Calculated properties

When zinc blende indium mononitride is calculated with GGA-PBEsol, the cell volume per atom is 15.4 Å3/atom. Experimentally, InN (P63mc) has a volume of 15.39 Å³/atom (diffraction). We ran PBE+D3(BJ) on BiSbSeTe2 (space group Cm) and found that its cell volume per atom is 30.6 Å3/atom. When HgZnS2O8 (space group Pm) is calculated with GGA-PBEsol, the cell volume per atom is 12.0 Å3/atom. When ScAl3N4 (space group Pm-3m) is calculated with PET-OMat-S (machine-learned potential), the cell volume per atom is 9.4 Å3/atom. We ran r2SCAN+D4 on ordered Mg0.25Hg0.75O (space group P3m1) and found that its cell volume per atom is 15.7 Å3/atom. We ran r²SCAN on baddeleyite-type titanium(IV) oxide and found that its cell volume per atom is 9.7 Å3/atom. When it is measured, the volume is 8.68 Å³/atom (diffraction). When Zn6TeS2Se3 (space group C2) is calculated with PET-OMat-S (machine-learned potential), the cell volume per atom is 23.3 Å3/atom. We ran GGA-PBEsol on wurtzite AlN (space group P63mc) and found that its cell volume per atom is 10.5 Å3/atom. When AlN (P63mc) is measured, the volume is 10.43 Å³/atom (diffraction).